First-principles data

- LuCuS2 (space group P-421m): r²SCAN volume 19.4 Å³/atom [measured: LuCuS2 (Pnma): volume 20.06 Å³/atom (diffraction)]
- NbNi3 (space group Pmmn), +1.6% biaxial strain in the (010) plane: PET-OMat-S (machine-learned potential) volume 12.6 Å³/atom [measured: unstrained NbNi3 (Pmmn): volume 12.44 Å³/atom (diffraction)]
- ordered GaTe0.5Se0.5 (space group R3m, No. 160): r²SCAN+D3(BJ) volume 27.4 Å³/atom
- In2AlGaP3As (space group Cm, No. 8), -1% biaxial strain in the (010) plane: PBEsol volume 23.0 Å³/atom
- MgHgSn2P4 (space group I-4, No. 82): PBEsol+D3(BJ) volume 24.3 Å³/atom
- PdInNiSn2 (space group P3m1): r²SCAN volume 19.5 Å³/atom
- ordered Cd0.25Hg0.75Te (space group I-42m, No. 121): r²SCAN volume 35.4 Å³/atom
- Al2SSe2 (space group I4_1md, No. 109): r²SCAN+D3(BJ) volume 26.6 Å³/atom